Computed values

WTaAl2 (Cmmm)
functional: DFT (PBEsol)
density of states within about 0.2 eV of the Fermi level: 0.603 states/eV per atom
mean Fermi velocity: 5.358 10⁵ m/s

L12 Fe3Ge, +1.6% biaxial strain parallel to (001), zero out-of-plane strain
functional: DFT (PBEsol)
density of states within about 0.2 eV of the Fermi level: 0.781 states/eV per atom
mean Fermi velocity: 2.453 10⁵ m/s
spin polarisation near the Fermi level: -61.51 %
largest spin moment on one atom: 2.214 μB
energy relative to the unstrained cell: 7.801 meV/atom
mean in-plane stress, positive in tension: 6.533 GPa
experiment: unstrained Fe3Ge (Pm-3m): ordered moment 2.2 μB (for Fe, magnetization and Mossbauer spectroscopy)

AuCd-type IrMo, -2% [001] uniaxial strain
functional: r2SCAN meta-GGA
density of states within about 0.2 eV of the Fermi level: 0.633 states/eV per atom
mean Fermi velocity: 6.103 10⁵ m/s
uniaxial stress, positive in tension: -10.57 GPa

antiperovskite InNSc3, uniaxially strained by -3% along [111], zero transverse strain
functional: HSE06 hybrid DFT
density of states within about 0.2 eV of the Fermi level: 0.385 states/eV per atom
energy relative to the unstrained cell: 12.63 meV/atom
uniaxial stress, positive in tension: -7.900 GPa

YPt2Zn (P4/mmm)
functional: HSE06 hybrid DFT
density of states within about 0.2 eV of the Fermi level: 0.367 states/eV per atom
mean Fermi velocity: 7.270 10⁵ m/s
shear modulus (Hill average): 35.78 GPa
Young's modulus (Hill average): 98.68 GPa
elastic constant C11: 172.4 GPa
elastic constant C12: 107.7 GPa

FeNbV (Imma, orthorhombic)
functional: MS0
density of states within about 0.2 eV of the Fermi level: 0.928 states/eV per atom

MoNbCN (P21/m)
functional: HSE06 hybrid DFT
density of states within about 0.2 eV of the Fermi level: 0.304 states/eV per atom

Au5Cu3 (P4/mmm, tetragonal)
functional: HSE06 hybrid DFT
density of states within about 0.2 eV of the Fermi level: 0.229 states/eV per atom

NiTi2 (I4/mmm, tetragonal), (001)-plane biaxial strain: -1.2%
functional: DFT-LDA
density of states within about 0.2 eV of the Fermi level: 0.774 states/eV per atom
mean Fermi velocity: 3.316 10⁵ m/s
energy relative to the unstrained cell: 2.256 meV/atom
mean in-plane stress, positive in tension: -2.235 GPa

Ga3Pd2 (P-3m1, trigonal)
functional: r²SCAN+D3(BJ)
density of states within about 0.2 eV of the Fermi level: 0.258 states/eV per atom

FeMn2MoO6 (R3, rhombohedral)
functional: DFT (PBEsol)
remark: doubtful
density of states within about 0.2 eV of the Fermi level: 0.574 states/eV per atom
spin polarisation near the Fermi level: -55.93 %
shear modulus (Hill average): 34.16 GPa
Young's modulus (Hill average): 95.64 GPa
elastic constant C11: 197.6 GPa
elastic constant C12: 130.0 GPa

AgAu2Mg2ZnZr2 (P-4m2, tetragonal)
functional: rVV10
density of states within about 0.2 eV of the Fermi level: 0.316 states/eV per atom